AlPt2 (P-62m) / r²SCAN / formation energy per atom: -0.78 eV per atom; vs measured: AlPt2 (Pmma): formation enthalpy = -264 kJ/mol, or -0.9121 eV/atom (quoted from the de Boer 1988 and Pretorius 1991 compilations)
CoNa2O3 (Cmc21) / GGA-PBE / mean atomic volume: 14.6 Å3/atom
ZrIrPtCu (Pmmm) / r²SCAN / ρ_calc: 14.70 g/cm³ / formation energy with respect to competing phases: 12 meV per atom / atomisation energy per atom: 6.35 eV per atom / density of states at the Fermi level: 0.21 per eV per atom
BeNaSb (P-6m2) / r²SCAN / calculated band gap Eg: 0.37 eV
Al2SmLa3 (P21/m) / r²SCAN / mean atomic volume: 29.9 Å3/atom
FeCuSe2 (P-42m) / a test of r2SCAN's magnetic order (no splitting calculated) / average altermagnetic spin splitting (HSE06): 0.000 eV
GdLiSe2 (R-3m) / r²SCAN / K0: 43 GPa
hexagonal LaO3H3 / r2SCAN+rVV10 / net magnetic moment μ: 0.00 μB per atom